{"compound": "NiPtO3", "space_group": "R3c", "method": "r2SCAN+U", "volume [A^3/atom]": 10}
{"compound": "wurtzite AlN", "space_group": "P63mc", "method": "r²SCAN", "volume [A^3/atom]": 10, "experimental value": "volume 10.43 Å³/atom (diffraction)"}
{"compound": "Hf2BeAl3", "space_group": "P63/mmc", "method": "r²SCAN", "volume [A^3/atom]": 16}
{"compound": "SnSe", "space_group": "P63mc", "method": "rev-vdW-DF2", "volume [A^3/atom]": 29, "experimental value": "SnSe (Fm-3m): volume 27.27 Å³/atom (diffraction)"}
{"compound": "RhBi2", "space_group": "P21/c", "method": "GGA-PBE", "volume [A^3/atom]": 25, "experimental value": "volume 24.14 Å³/atom (diffraction)"}
{"compound": "BaBeTiO4", "space_group": "P6_3", "method": "r²SCAN", "volume [A^3/atom]": 14}
{"compound": "NaLuF4", "space_group": "I4_1/amd", "method": "r²SCAN", "volume [A^3/atom]": 13}
{"compound": "B4O5S", "space_group": "C2", "method": "GGA-PBE", "volume [A^3/atom]": 27}
{"compound": "BaTi4O9", "space_group": "Pmmn", "method": "r²SCAN", "volume [A^3/atom]": 12}
{"compound": "Sc2AlSi2", "space_group": "P4/mbm", "method": "GGA-PBE", "volume [A^3/atom]": 17}
{"compound": "MoReFeB2", "space_group": "Cmmm", "method": "GGA-PBE", "volume [A^3/atom]": 10}
{"compound": "Mn3NiSb2", "space_group": "P4/nmm", "method": "r²SCAN", "volume [A^3/atom]": 18}